Simulation summary

* Cu2MgSiSe4 (Pmn21): HSEsol theoretical band gap 2.14 eV
* Sn4As3 (R-3m): rev-vdW-DF2 theoretical band gap 0.00 eV; vs experimental value: band gap 0 eV (laitakarite type, a metal, no gap)
* K2Hg3Ge2S8 (C2): DD-r2SCANH with spin-orbit coupling theoretical band gap 2.88 eV; vs experimental value: band gap 2.7 eV
* BiIrO4 (P21/c): r2SCAN theoretical band gap 0.00 eV
* karrooite (MgTi2O5): DD-RSH-CAM theoretical band gap 6.02 eV; vs experimental value: band gap 3.6 eV (298 K)
* Nb8RhSi2Sb4 (I-42m): r2SCAN theoretical band gap 0.00 eV
* CdSnP2 chalcopyrite, start: r²SCAN: GW (G0W0 from r2SCAN) theoretical band gap 1.35 eV; vs experimental value: band gap 1.17 eV (chalcopyrite, 298 K, direct)
* Cd4TeSe3 (P-43m): DD-RSH-CAM with spin-orbit coupling theoretical band gap 1.65 eV
* Cu3PTe2S2 (Pmn21): HSE06 theoretical band gap 0.48 eV
* NbOsB (Pbam): r2SCAN theoretical band gap 0.00 eV
* HgAsP (R3m): HSE06 theoretical band gap 0.87 eV
* LaY2TaO7 (Cmcm): HSE06 theoretical band gap 5.32 eV
* ZrSn(BO3)2 (R-3): HSE06 theoretical band gap 4.60 eV
* rhombohedral V2O3: HSE06 theoretical band gap 1.70 eV; vs experimental value: V2O3 (phase not stated): band gap 0.6 eV (approximate, insulating phase below about 150 K)
* BaGa2As2 (P21/c): HSE06 theoretical band gap 1.72 eV
* Zn4B6O13 (I-43m): HSE06 theoretical band gap 5.48 eV; vs experimental value: band gap 5.71 eV (UV cutoff edge in transmission)